Compound, Symmetry, Method, V/N [Å³ per atom], experimental value
Pb15MoO16, I4mm, r2SCAN meta-GGA, 20.9, -
IrCo3Si8, Pm-3m, r2SCAN meta-GGA, 13.2, -
ordered Ni4Ga0.5Al0.5, Amm2, r2SCAN meta-GGA, 10.9, -
SnTa2SeS4, P-1, r²SCAN+rVV10, 21.7, -
HfRu3Be2Al6, P6/mmm, r2SCAN meta-GGA, 13.8, -
Ta2Pb3S4, R-3m, r²SCAN+rVV10, 22.6, -
Au4Ca2K, I4/mmm, r2SCAN meta-GGA, 24.7, -
LiSc7Ta4WC9F6, Cm, r2SCAN meta-GGA, 12.0, -
AgIn3P2Te2, P-4m2, HSE06+D3, 28.3, -
CsBeSbSiTe2, P2221, HSE06+D3, 29.7, -
NaSnN, P63mc, r²SCAN+rVV10, 17.2, "volume 17.44 Å³/atom (220 K, diffraction)"
HgAuRe2Ti3, Cmmm, r2SCAN meta-GGA, 16.3, -
MnFe2Si, P4_2/mmc, r2SCAN meta-GGA, 11.7, MnFe2Si (Fm-3m): volume 10.92 Å³/atom (diffraction)
Bi2AsS2, C2/m, r²SCAN+rVV10, 25.7, -
Cu2Hf4NaSi4As2Se2Cl, I4/mmm, r²SCAN+rVV10, 17.9, -
VLi3S4, I-42m, r2SCAN meta-GGA, 20.6, -